| Crystal | Space group | expt. | Method | Remark | Result |
|---|---|---|---|---|---|
| BaSi2P2ON6 | Pmn21 | - | hybrid DFT (HSE06) | - | calculated E_g (direct) 6.05 eV |
| CdGa2S4 | P-42m | CdGa2S4 (defect chalcopyrite, I-4): density 4.03 g/cm³; CdGa2S4 (thiogallate, I-4): smallest direct gap 3.25 eV (300 K, forbidden transition, optical) | HSE06+D3 | - | calculated E_g (direct) 3.04 eV; theoretical density 4.13 g/cm3; decomposition energy ΔE_d (compound minus competing phases) 19 meV/atom |
| Li3YI6 (lithium yttrium iodide) | P31m | - | r2SCAN+rVV10 | - | calculated E_g (direct) 3.53 eV |
| Am2O2(CN2) | P-3m1 | - | DFT (r2SCAN) | - | calculated E_g (direct) 0.66 eV |
| ilmenite-type sodium bismuthate | - | density 6.5 g/cm³ (given as relative density) | hybrid DFT (HSE06) | - | calculated E_g (direct) 2.87 eV; theoretical density 6.47 g/cm3 |
| TmGaO3 | P-3c1 | - | DFT (r2SCAN) | 4f levels left out | calculated E_g (direct) 3.42 eV |
| Ag3TaTe4 | P-43m | - | hybrid DFT (HSE06) | - | calculated E_g (direct) 2.28 eV |
| HgU2O7 | C2/m | - | hybrid DFT (HSE06) | - | calculated E_g (direct) 3.29 eV |
| YInF6 | Pmn21 | - | hybrid DFT (HSE06) | - | calculated E_g (direct) 7.15 eV |
| CuGaI2 | P-3m1 | - | HSE06+D3 | - | calculated E_g (direct) 2.14 eV; theoretical density 5.13 g/cm3; decomposition energy ΔE_d (compound minus competing phases) 169 meV/atom |
| Cu2ZrGeS4 | Pm | - | DFT (r2SCAN) | - | calculated E_g (direct) 0.63 eV |
| InSbO4 (indium antimonate) | P2/c | - | hybrid DFT (HSE06) | - | calculated E_g (direct) 2.73 eV |
| CsRb2TlV2O6F2 | P-3m1 | - | DFT (r2SCAN) | - | calculated E_g (direct) 3.55 eV |
| LaTeCl | Pnma | - | hybrid DFT (HSE06) | - | calculated E_g (direct) 1.54 eV |
| rock-salt indium nitride | - | InN (wurtzite, P63mc): band gap 0.7 eV (298 K, approximate) | hybrid DFT (HSE06) | - | calculated E_g (direct) 1.92 eV |
| rock-salt strontium sulfide | - | smallest direct gap 4.83 eV (NaCl type, single crystal, 2 K, direct gap at X point), band gap 4.3 eV (rock salt, indirect) | hybrid DFT (HSE06) | - | calculated E_g (direct) 3.99 eV; calculated E_gap with SO coupling 3.43 eV |
| Ca3H2F4 | P-3m1 | - | hybrid DFT (HSE06) | - | calculated E_g (direct) 6.48 eV |
| Ga2Se2S | Cc | - | hybrid DFT (HSE06) | - | calculated E_g (direct) 2.70 eV |
| TlYO2(NO3)2 | P2/c | - | hybrid DFT (HSE06) | - | calculated E_g (direct) 2.94 eV |
| CaV2O6 | C2/m | - | hybrid DFT (HSE06) | - | calculated E_g (direct) 4.44 eV |
| LiIrSe2 | P63/mmc | - | hybrid DFT (HSE06) | - | calculated E_g (direct) 1.56 eV |
| Mg3BN3 | P63/mmc | - | hybrid DFT (HSE06) | - | calculated E_g (direct) 2.54 eV |
| SrCN2 (strontium cyanamide) | I4/mcm | - | DFT (r2SCAN) | - | calculated E_g (direct) 3.69 eV |
| MgAl2S4 (magnesium thioaluminate) | Pc | MgAl2S4 (Pnma): optical gap 4.33 eV (at 13 K, by optical absorption, on a single crystal) | DFT (PBEsol) | - | calculated E_g (direct) 3.62 eV |